r²SCAN run on NbO5V (space group P4/n, No. 85) finished: formation enthalpy = -2.71 eV/atom
r2SCAN+rVV10 run on chromium diphosphide (space group Pnnm, No. 58) finished: crystal density = 4.21 g/cm3, decomposition energy (negative if stable) = 10 meV per atom, cohesion energy = 4.05 eV/atom
r²SCAN run on AlBaCa (space group P63/mmc, No. 194) finished: crystal density = 3.17 g/cm3, decomposition energy (negative if stable) = 123 meV per atom, cohesion energy = 2.64 eV/atom, DOS at EF = 1.24 per eV per atom
r²SCAN run on Ga6HfMn6 (space group Amm2, No. 38) finished: formation enthalpy = -0.21 eV/atom
r2SCANh run on As3Cl2NaO4 (space group P1, No. 1) finished: calculated minimum vertical gap between the valence and conduction bands = 4.65 eV, crystal density = 3.09 g/cm3, decomposition energy (negative if stable) = 67 meV per atom
HSE run on HgRb2Sn (space group Cmcm, No. 63) finished: calculated minimum vertical gap between the valence and conduction bands = 0.64 eV
r²SCAN run on HMn5Ni5 (space group C2/m, No. 12) finished: volume per atom = 11.5 Å^3/atom
r²SCAN run on sodium hydrogen fluoride (space group R-3m, No. 166) finished: formation enthalpy = -2.39 eV/atom [experiment: formation enthalpy -920.5 kJ/mol (298.15 K, evaluated thermochemical table)]
r²SCAN run on CdRhF6 (space group R-3) finished: volume per atom = 13.7 Å^3/atom
GGA-PBE run on Ir2SeSnZr2 (space group I-42d, No. 122) finished: magnetic moment = 0.00 μB/atom
r²SCAN run on cubic rubidium telluride finished: crystal density = 3.17 g/cm3, decomposition energy (negative if stable) = -168 meV per atom, cohesion energy = 2.46 eV/atom [experiment: Rb2Te (phase not stated): density 3.62 g/cm³ (pycnometric)]
HSE run on SSe2Zr (space group P21/m, No. 11) finished: calculated minimum vertical gap between the valence and conduction bands = 1.64 eV, crystal density = 4.80 g/cm3, decomposition energy (negative if stable) = -15 meV per atom
GW (G0W0@r2SCAN) run on AgInP2Se6 (space group P-31c, No. 163), start: r²SCAN finished: calculated bandgap = 1.56 eV
G0W0@r2SCAN, before the exciton run on BiCaIO2 (space group I4mm, No. 107) finished: calculated G0W0 band gap without excitonic effects = 3.67 eV
r²SCAN run on KNp2O6 (space group P4/mmm, No. 123) finished: formation enthalpy = -2.96 eV/atom
r²SCAN run on Pb4Pd3RbTl (space group P6/mmm, No. 191) finished: calculated bandgap = 0.00 eV
GGA-PBE run on B2 MgTm (remark: 4f moments left out) finished: magnetic moment = 0.00 μB/atom
r²SCAN run on CaO (space group I-43m) finished: crystal density = 2.08 g/cm3, decomposition energy (negative if stable) = 338 meV per atom [experiment: CaO (cubic, Fm-3m): density 3.34 g/cm³ (298 K)]
r²SCAN run on Ag2Li10O7 (space group I-4m2, No. 119) finished: largest site-resolved magnetic moment = 0.32 Bohr magnetons, lowest energy among non-FM spin configurations, referenced to FM = -24 meV per magnetic atom
vdW-DF3-opt2 run on GeAs2Te4 (space group R-3m) finished: formation enthalpy = -0.03 eV/atom
r²SCAN run on ReScV (space group Cmcm, No. 63) finished: magnetic moment = 0.00 μB/atom
r2SCAN+rVV10 run on Ba3Pb4Se2Te5 (space group I4/mmm, No. 139) finished: magnetic moment = 0.00 μB/atom
r²SCAN run on AgCl2Cu (space group R-3m, No. 166) finished: calculated bandgap = 1.92 eV
r²SCAN run on Co3Fe11Ir2 (space group P4/mmm, No. 123) finished: crystal density = 10.08 g/cm3, decomposition energy (negative if stable) = 11 meV per atom, cohesion energy = 5.15 eV/atom, DOS at EF = 0.39 per eV per atom